Calculated properties

At the r²SCAN+rVV10 level, Cs4MnSe4 (Ccce) shows a formation energy of -1.2 eV per atom. According to r²SCAN+U+rVV10, Mn2AuI8 (C2/m) has a formation energy of -0.4 eV per atom. At the r2SCAN level, Na3UPu2S6 (C2/m) shows a formation energy of -1.9 eV per atom. At the r2SCAN level, CoMnCr2Se6 (R3) shows a formation energy of -0.6 eV per atom. At the r2SCAN level, CaPdCuP2 (I-4m2) shows a formation energy of -0.8 eV per atom. According to r2SCAN, ErMoC2 (Pnma) has a formation energy of -0.4 eV per atom. According to r²SCAN+rVV10, C4H7NO6P2S2 (P-1) has a formation energy of -0.9 eV per atom. At the r²SCAN+rVV10 level, CsCe2S6 (Immm) shows a formation energy of -1.7 eV per atom. Measurements on Na2PtCl6 (phase not stated) find a formation enthalpy of -272.1 kcal/mol (298 K). At the r2SCAN level, Na2PtCl6 (P21/c) shows a formation energy of -1.3 eV per atom. According to r²SCAN+U, MnSnO4 (Cmmm) has a formation energy of -1.9 eV per atom. According to r²SCAN+U+rVV10, CsAgMnCl6 (P312) has a formation energy of -1.2 eV per atom. At the r2SCAN level, Sc2AgAl (P4/mmm) shows a formation energy of -0.4 eV per atom. At the r2SCAN level, CaRh2Al8 (Pbam) shows a formation energy of -0.6 eV per atom. At the r2SCAN level, Mg4MoRh5 (P4/mmm) shows a formation energy of -0.4 eV per atom. At the r2SCAN level, SrRh3Sn2 (P6/mmm) shows a formation energy of -0.6 eV per atom. At the r²SCAN+U+rVV10 level, TlFe2I8 (C2/m) shows a formation energy of -0.3 eV per atom. At the r2SCAN level, VRuRh4 (Cmmm) shows a formation energy of -0.2 eV per atom. According to r²SCAN+rVV10, Rb2CeThS4 (P2/m) has a formation energy of -2.0 eV per atom. In experiments on NiPt (P4/mmm), the formation enthalpy is -19 kJ/mol (298 K, calorimetry). At the r2SCAN level, NiPt (Pm) shows a formation energy of -0.1 eV per atom. According to r2SCAN, NaSr2ReO6 (P2_1/c) has a formation energy of -2.5 eV per atom. At the r2SCAN level, SrCaAu2Al2 (P-3m1) shows a formation energy of -0.7 eV per atom. At the r2SCAN level, MnPt9Sn2 (P4/mmm) shows a formation energy of -0.4 eV per atom. At the r²SCAN+rVV10 level, Sr2LaYSe4 (P2/m) shows a formation energy of -2.2 eV per atom. According to r2SCAN, Ta2Co2Ir (P4/mbm) has a formation energy of -0.3 eV per atom.